Crystal & Symmetry & System & Theory & Remark & Result & experiment \\
\hline
cuprous nitrate & No. 167 & - & MACE-MPA-0+D3(BJ) (machine-learned potential) & without LO-TO splitting & ω_max(Γ) 1185 cm^-1 & - \\
RuPt2 & No. 63 & - & MACE-MPA-0 (machine-learned potential) & - & volume 15.0 Å3/atom & - \\
Ta2VMo & No. 225 & - & MACE-MPA-0 (machine-learned potential) & - & volume 16.5 Å3/atom & - \\
TiAg & Pmma & +1.2% biaxial strain in the (010) plane & EAM (force field) & - & strain energy per atom 2.844 meV atom⁻¹; mean in-plane stress σ∥ (positive = tensile) 2.135 GPa & - \\
SrCu2SiTe4 & I222 & - & PET-OMat-S (machine-learned potential) & - & minimum optical phonon frequency ω_min at the Γ point (imaginary modes negative) -43.64 cm^-1 & - \\
YMgLa2 & Fm-3m & - & MS-PBEl & - & density of states within about 0.2 eV of the Fermi energy 1.229 states/eV per atom; ⟨vF⟩ 3.184 10⁵ m/s & - \\
Li2CdGeSe2Te2 & No. 42 & - & PET-OMat-S+D3(BJ) (machine-learned potential) & without LO-TO splitting & ω_max(Γ) 413 cm^-1 & - \\
MgGeP2O8 & No. 12 & uniaxial strain ∥ [001]: +2%, transverse dimensions constant & DFT (PBEsol) & - & static dielectric constant κ 9.9 & - \\
Ba4AsSe2I & No. 10 & - & hybrid DFT (HSE06) & - & volume 38.8 Å3/atom & - \\
NbPdGe & No. 107 & - & DFT (r2SCAN) & - & ΔEf -0.25 eV/atom & - \\
LaZnSi & No. 187 & biaxially strained by +3% in the (0001) plane & r²SCAN-L & - & volume 23.3 Å3/atom & - \\
Rb2PdOSe & No. 44 & shear strain of +5.4% between the [010] and [001] directions & DFT (r2SCAN) & without LO-TO splitting & ω_max(Γ) 417 cm^-1 & - \\
Ga3AlP2Bi2 & Amm2 & - & PET-OMat-S (machine-learned potential) & - & VRH shear modulus G 28.16 GPa; Young's modulus (Voigt–Reuss–Hill average) 71.38 GPa; VRH Poisson's ratio 0.268; longitudinal acoustic velocity (polycrystalline average) 3.994 km s⁻¹; aggregate shear-wave velocity VS 2.249 km s⁻¹; θD^el 249.2 K & - \\
SrPtSn2Si & No. 107 & - & DFT (PBEsol) & - & minimum optical phonon frequency ω_min at the Γ point (imaginary modes negative) 82.41 cm^-1 & - \\
stannic sulfide & No. 139 & - & rVV10 & - & density of states within about 0.2 eV of the Fermi energy 0.608 states/eV per atom & - \\
15R-zinc monosulfide & - & uniaxial strain ∥ [1-100]: -4.5%, transverse dimensions constant & DFT (PBEsol) & - & strain energy per atom 16.08 meV atom⁻¹; uniaxial stress (+ tensile, − compressive) -6.067 GPa & - \\
MoZnB4 & No. 71 & - & DFT (PBEsol) & - & minimum optical phonon frequency ω_min at the Γ point (imaginary modes negative) 47.89 cm^-1; electron-phonon coupling constant λ 0.561; electron mean free path at 300 K 4.736 nm & - \\
bromine(I) chloride & No. 63 & +1% (100) biaxial strain, out-of-plane dimension fixed & PBE0 & - & computed bandgap energy 3.90 eV & - \\
Cr3WSb8 & No. 89 & biaxially strained by -3.6% in the (110) plane & DFT (PBEsol) & - & volume 18.9 Å3/atom & - \\
TaSiP & No. 129 & - & MACE-MPA-0 (machine-learned potential) & - & minimum optical phonon frequency ω_min at the Γ point (imaginary modes negative) 88.38 cm^-1 & - \\
Co3IrGeSi3 & No. 146 & - & DFT (PBEsol) & without LO-TO splitting & ω_max(Γ) 406 cm^-1 & - \\
Y2ZnGeO6 & R3 & - & DFT-LDA & - & volume 11.0 Å3/atom & - \\
BeHg2Te3 & No. 156 & - & DFT (PBEsol) & - & VRH shear modulus G 16.95 GPa; Young's modulus (Voigt–Reuss–Hill average) 45.21 GPa; elastic stiffness c11 65.12 GPa; elastic stiffness c12 31.38 GPa; elastic stiffness c13 32.53 GPa; elastic stiffness c33 89.57 GPa & - \\
pyrite-type platinum diantimonide & - & biaxially strained by -0.75% in the (001) plane & DFT (r2SCAN) & - & volume 22.7 Å3/atom & unstrained PtSb2 (Pa-3): volume 22.28 Å³/atom (diffraction) \\